Computed values

compound  symmetry  system  theory  remark  volume per atom [Å3/atom]  measured
MgLa2FeO6  C2/m, no. 12  at 2 GPa  PBEsol  -  11.2  -
Li2SrCrO4  I-42m, no. 121  -  r2SCAN  -  11.7  -
Zn3CdGa2N2O4  P1, no. 1  -1.5% uniaxial strain parallel to [100]  PBEsol  -  12.3  -
MgMnSe2  P-4m2, no. 115  -  WC  -  25.3  -
Sr3ZrFe2O9  P4/mmm, no. 123  -  SevenNet-l3i5 (machine-learned potential)  -  13.0  -
C4F6  R-3m, no. 166  at 6 GPa  MACE-MPA-0+D3(BJ) (machine-learned potential)  -  11.1  -
Ta3In2Se6  R32  -  PBEsol  -  22.9  -
Fe5Ge  P4/mmm, no. 123  -  PBEsol  doubtful: it relaxed to a cell whose proportions differ from the given one's by over 8%  11.1  -
LiH3O2  C2/m  -1.5% biaxial strain in the (001) plane  r2SCAN+D3(BJ)  -  7.0  unstrained LiH3O2 (C2/m): volume 7.59 Å³/atom (diffraction)
Ba2SrCaP2O  Immm  -  HSE06  -  27.1  -
Sr3Cr2O8  R-3m  -0.75% uniaxial strain along [0001]  r2SCAN  -  13.9  unstrained Sr3Cr2O8 (R-3m): volume 13.89 Å³/atom (diffraction)
IrCo2RuSi4  Pmmm, no. 47  at 15 GPa  PBEsol  -  11.1  -